First-principles data

Crystal, Symmetry, Case, Theory, Remark, Result, measured
MnB₂ (manganese diboride), Pmmn, -, r2SCAN+SOC, -, orbital magnetic moment of manganese with spins along [310] 0.002 μB; m_orb(Mn) for M ∥ [−0.77 1 0] 0.005 μB, -
Mn₂InC, P6₃/mmc, -, r2SCAN+SOC, -, magnetic anisotropy energy (MAE) 0.19 meV per magnetic atom, -
ScFe₂B₆, Immm, -, r2SCAN+SOC, -, magneto-crystalline anisotropy energy density K_MCA 0.065 MJ/m³; magnetic anisotropy energy (MAE) 0.016 meV per magnetic atom, -
PbSnTe₂, R3m, "Pb self-interstitial, in the growth that favours it most", r2SCAN+rVV10 with HSE06 band edges, further charges may be stable, energy of defect formation with the Fermi level at the gap centre 0.92 eV, -
Ta(110) on SiO2(0001) (quartz structure), -, -, r2SCAN+rVV10, -, interfacial distance 3.42 angstrom, -
stannite copper zinc germanium selenide, -, on the HSE06 structure, G0W0 from r2SCAN, -, computed band gap 0.7 eV, Cu2ZnGeSe4 (phase not stated): band gap 1.63 eV (direct)
VP₂S₆, P1, -, r2SCAN+rVV10, -, per-axis rms displacement of V atoms from equilibrium at 298 K 0.098 angstrom; per-axis rms displacement of P atoms from equilibrium at 298 K 0.093 angstrom; per-axis rms displacement of S atoms from equilibrium at 298 K 0.108 angstrom, -
P-4m2 Ga2AsP(100) [zincblende (110)] on Pnma Bi2S3(100), -, -, r2SCAN+rVV10 with HSE06 band edges, this method missed its lab check, conduction band offset (film relative to the substrate) 1.64 eV, -
Ni₂Pt₈Au, C2/m, gold-197 Mössbauer spectra, r²SCAN, -, nuclear quadrupole splitting of Au 0.34 mm/s; gold electric field gradient (Vzz) 2.97 ×10²¹ V/m²; asymmetry parameter η of the Au EFG tensor 0.64, -
cubic thorium pyrophosphate, -, electrons as charge carriers, HSE06+SOC, -, thermoelectric power at 300 K and a carrier density of 1e+21 cm⁻³ 14 μV K⁻¹, -
SmAgPb, P63mc, -, r²SCAN, -, lowest plasmon frequency 11.10 eV; spectral width of the hyperbolic regime 0.00 eV, -
Li₂FeCrO₄, P1̄, -, r²SCAN, -, Curie–Weiss temperature -228 K, -
Be₅Te₃Se₂, I4̄m2, Te self-interstitial, r2SCAN with HSE06 band edges, -, transition level (0/2-) above Ev 2.32 eV; transition level (0/2-) below Ec 0.34 eV, -
InAl3Sb4, P-43m, Sb on In's site, DD-RSH-CAM, further charges may be stable, donor ionization energy (+/0) 0.59 eV, -
Ag₂SeO₃ (silver selenite), P2₁/c, electrons as charge carriers, r2SCAN+SOC, -, thermoelectric power at 300 K and a carrier density of 1e+21 cm⁻³ -28 μV K⁻¹, -
Ba₆RhPt₂, Pnnm, -, r²SCAN, -, platinum electric field gradient (Vzz) -2.50 ×10²¹ V/m²; asymmetry parameter η of the Pt EFG tensor 0.60, -
La3Ir2Ge4, C2/m, 193Ir Mössbauer spectrum, r²SCAN, -, nuclear quadrupole splitting of Ir 5.26 mm/s; iridium electric field gradient (Vzz) 33.8 ×10²¹ V/m²; asymmetry parameter η of the Ir EFG tensor 0.23, -
LaIrPdSi₂, I4̄m2, -, r²SCAN, -, Ir quadrupolar coupling constant CQ (absolute value) 294 MHz; highest-frequency Ir NQR line 147 MHz, -
CrSb2, P-1, -, r²SCAN, -, Fermi-level density of states 0.17 per eV per atom, -
Mo₂Si₄O₇(PO₄)₄, P1̄, at 300 K, r2SCAN+U, -, lattice thermal conductivity along the a axis within a single 100 nm grain 3.6 W/mK; κL along c in a single 100 nm grain 1.8 W/mK, -
NiAuZn, I4mm, -, r²SCAN, -, Au quadrupolar coupling constant CQ (absolute value) 77.6 MHz; highest-frequency Au NQR line 38.8 MHz, -
MgRhIrO₆, P3̄1c, -, r²SCAN, -, iridium electric field gradient (Vzz) 13.4 ×10²¹ V/m²; asymmetry parameter η of the Ir EFG tensor 0.00; Ir quadrupolar coupling constant CQ (absolute value) 265 MHz; highest-frequency Ir NQR line 133 MHz, -
Sc₃Ni₂Au, P4/mmm, -, r²SCAN, -, gold electric field gradient (Vzz) -7.18 ×10²¹ V/m²; asymmetry parameter η of the Au EFG tensor 0.00, -
Rb₄IrO₆, R3̄c, iridium-193 Mössbauer spectra, r²SCAN, -, nuclear quadrupole splitting of Ir 3.52 mm/s; iridium electric field gradient (Vzz) 22.7 ×10²¹ V/m²; asymmetry parameter η of the Ir EFG tensor 0.16, -
NiPd14Au, Amm2, -, r²SCAN, -, Bader volume averaged over Ni sites 11.3 Å³; Bader volume averaged over Pd sites 15.1 Å³; Bader volume averaged over Au sites 17.1 Å³, -
BaYAu, P4/nmm, -, r²SCAN, -, plasma energy ħω_p 2.17 eV; Fermi velocity vF (rms) 2.43 ×10⁵ m/s; product of resistivity and mean free path 27.1 ×10⁻¹⁶ Ω m²; lowest Drude plasma frequency 1.45 eV; plasma frequency along the direction where it is highest 2.46 eV; ρλ product along the best axis 21.5 ×10⁻¹⁶ Ω m², -
skutterudite CeFe₄P₁₂, -, at 600 K, r²SCAN, -, median free path of the heat carriers 19 nm; median phonon group velocity (heat-carrying modes) 3.5 km s⁻¹; thermal-conductivity-weighted median phonon lifetime 5.9 ps, -
body-centered cubic rubidium, -, -, LDA, from a calculation that gave no moduli, C11 3.9 GPa; C12 3.4 GPa; C13 3.4 GPa; C33 3.9 GPa; C44 2.4 GPa; C66 2.4 GPa, "C11 3.42 GPa (6 K), C12 2.44 GPa (bcc), C44 1.71 GPa (cubic, single crystal, 170 K)"
Co₃Si, P6₃/mmc, "neutral Si vacancy, Si-rich", r²SCAN, "ends as Co on Si's site, 4.3 Å from a vacancy of Co", change in net magnetic moment 2.9 μB, -
PdAu₂Sb₄, C2/m, -, r²SCAN, -, gold electric field gradient (Vzz) 8.81 ×10²¹ V/m²; asymmetry parameter η of the Au EFG tensor 0.57, -
PrCu₃Fe₄O₁₂, Im3̄, at 300 K, r2SCAN+U, -, phonon frequency below which 50% of the heat is carried for a grain size of 100 nm 92 cm-1; phonon frequency below which 90% of the heat is carried for a grain size of 100 nm 247 cm-1, -
CrCo, Pm3̄m, -, r²SCAN, -, "relative change in magnetic moment per unit volumetric strain, (dM/M)/(dV/V) 0.31; bulk modulus under hydrostatic loading 232 GPa", -